## tetragonal Fe2B in I4/mcm, no. 140
HISS results
remark: without LO-TO splitting
highest phonon wavenumber at q = 0 (without LO–TO splitting): 567 cm^-1

## NiAs-type BaO in P6_3/mmc, no. 194, -3% (11-20) biaxial strain
DFT (PBEsol) results
remark: without LO-TO splitting
highest phonon wavenumber at q = 0 (without LO–TO splitting): 444 cm^-1
experiment: unstrained BaO (Fm-3m): highest zone-centre phonon = 146 cm⁻¹ (infrared TO mode)

## Li2SiSe3 in Imm2, no. 44, in the Li2GeSe3 lattice
HSE06 hybrid DFT results
remark: without LO-TO splitting
highest phonon wavenumber at q = 0 (without LO–TO splitting): 481 cm^-1

## Rb2CdF6 in Fm-3m, no. 225
DFT (PBEsol) results
remark: without LO-TO splitting
highest phonon wavenumber at q = 0 (without LO–TO splitting): 464 cm^-1

## FeNi2Te4 in C2/m, no. 12
HSE06 hybrid DFT results
remark: without LO-TO splitting
highest phonon wavenumber at q = 0 (without LO–TO splitting): 236 cm^-1

## RbBrF6 in R-3m, no. 166, +3% equibiaxial strain in (10-10), other strain components zero
WC results
remark: without LO-TO splitting
highest phonon wavenumber at q = 0 (without LO–TO splitting): 531 cm^-1
experiment: unstrained RbBrF6 (R-3): highest zone-centre phonon = 564 cm⁻¹ (powder, Raman spectroscopy at room temperature)

## Ag2CdSiTe4 in I-42m, on the lattice of Ag2CdGeTe4
DFT (PBEsol) results
remark: without LO-TO splitting
highest phonon wavenumber at q = 0 (without LO–TO splitting): 333 cm^-1

## LaAu2Sn2 in I4/mmm
r2SCAN meta-GGA results
remark: without LO-TO splitting
highest phonon wavenumber at q = 0 (without LO–TO splitting): 194 cm^-1

## Sr2Se3 in I4_1md, no. 109, at 3 GPa
HSE06 hybrid DFT results
remark: without LO-TO splitting
highest phonon wavenumber at q = 0 (without LO–TO splitting): 274 cm^-1

## Ba2Cu3Se5 in Cmmm
r2SCAN meta-GGA results
remark: without LO-TO splitting
highest phonon wavenumber at q = 0 (without LO–TO splitting): 267 cm^-1

## HfV2Rh9 in P-3m1, no. 164, +1.6% (0001) biaxial strain
MACE-MPA-0 (machine-learned potential) results
remark: without LO-TO splitting
highest phonon wavenumber at q = 0 (without LO–TO splitting): 223 cm^-1

## Ca4La4IrRu in I4/mmm, no. 139, +1% (001) biaxial strain
HSE06 hybrid DFT results
remark: without LO-TO splitting
highest phonon wavenumber at q = 0 (without LO–TO splitting): 212 cm^-1

## Ca2AuAs in Fm-3m, no. 225
r2SCAN meta-GGA results
remark: without LO-TO splitting
highest phonon wavenumber at q = 0 (without LO–TO splitting): 192 cm^-1

## Ca4As2BrI in R-3m, +1.5% shear strain between [11-20] and [1-100]
DFT (PBEsol) results
remark: without LO-TO splitting
highest phonon wavenumber at q = 0 (without LO–TO splitting): 235 cm^-1

## Ti3AlCN MAX phase in P-3m1, no. 164
DFT (PBEsol) results
remark: without LO-TO splitting
highest phonon wavenumber at q = 0 (without LO–TO splitting): 683 cm^-1

## TiRhCo2 in I4/mmm, no. 139, at 4.5 GPa
r2SCAN meta-GGA results
remark: without LO-TO splitting
highest phonon wavenumber at q = 0 (without LO–TO splitting): 268 cm^-1

## RbCl2F in P4/mmm, -0.5% uniaxial strain along [100]
B3LYP results
remark: without LO-TO splitting
highest phonon wavenumber at q = 0 (without LO–TO splitting): 465 cm^-1

## LuSc2InN4 in P4/mmm, no. 123
PET-MAD-S 1.6 (machine-learned potential) results
remark: without LO-TO splitting
highest phonon wavenumber at q = 0 (without LO–TO splitting): 525 cm^-1

## Fr2LaInI6 in Fm-3m, no. 225
PET-MAD-S 1.6 (machine-learned potential) results
remark: without LO-TO splitting
highest phonon wavenumber at q = 0 (without LO–TO splitting): 128 cm^-1

## Li3Sc3Ag3Al2Ga in Imm2, no. 44, +1% (001) biaxial strain
DFT (PBEsol) results
remark: without LO-TO splitting
highest phonon wavenumber at q = 0 (without LO–TO splitting): 396 cm^-1

## Rb2LiAsF6 in Fm-3m, no. 225
N12 results
remark: without LO-TO splitting
highest phonon wavenumber at q = 0 (without LO–TO splitting): 468 cm^-1

## RbCN in Pmmn, no. 59
PET-OMat-S (machine-learned potential) results
remark: without LO-TO splitting
highest phonon wavenumber at q = 0 (without LO–TO splitting): 2116 cm^-1

## Sr2AsI in R-3m, no. 166
DFT (PBEsol) results
remark: without LO-TO splitting
highest phonon wavenumber at q = 0 (without LO–TO splitting): 152 cm^-1

## LaSb2O4Br in P4/mmm, no. 123
DFT (PBEsol) results
remark: without LO-TO splitting
highest phonon wavenumber at q = 0 (without LO–TO splitting): 511 cm^-1

## KMg4SbBi2 in P4/mmm, no. 123, +2.4% [001] uniaxial strain, lateral dimensions fixed
r2SCAN meta-GGA results
remark: without LO-TO splitting
highest phonon wavenumber at q = 0 (without LO–TO splitting): 266 cm^-1

## Co2FeSi in Fm-3m, +2.25% biaxial strain in the (001) plane
PET-OMat-S (machine-learned potential) results
remark: without LO-TO splitting
highest phonon wavenumber at q = 0 (without LO–TO splitting): 300 cm^-1

## Li2GeSe3 in Cc, no. 9
DFT (PBEsol) results
remark: without LO-TO splitting
highest phonon wavenumber at q = 0 (without LO–TO splitting): 383 cm^-1

## CdZnSi2SbP3 in P1, no. 1
MACE-MPA-0 (machine-learned potential) results
remark: without LO-TO splitting
highest phonon wavenumber at q = 0 (without LO–TO splitting): 415 cm^-1

## GaAlO3 in R3c, no. 161
DFT (PBEsol) results
remark: without LO-TO splitting
highest phonon wavenumber at q = 0 (without LO–TO splitting): 702 cm^-1

## IrPt2 in Immm, no. 71
PET-OMat-S (machine-learned potential) results
remark: without LO-TO splitting
highest phonon wavenumber at q = 0 (without LO–TO splitting): 151 cm^-1

## Sc2InAlN4 in Pm
SOGGA results
remark: without LO-TO splitting
highest phonon wavenumber at q = 0 (without LO–TO splitting): 670 cm^-1

## Sn3Ge2SiN8 in R3m, no. 160, at 1.5 GPa
DFT (PBEsol) results
remark: without LO-TO splitting
highest phonon wavenumber at q = 0 (without LO–TO splitting): 788 cm^-1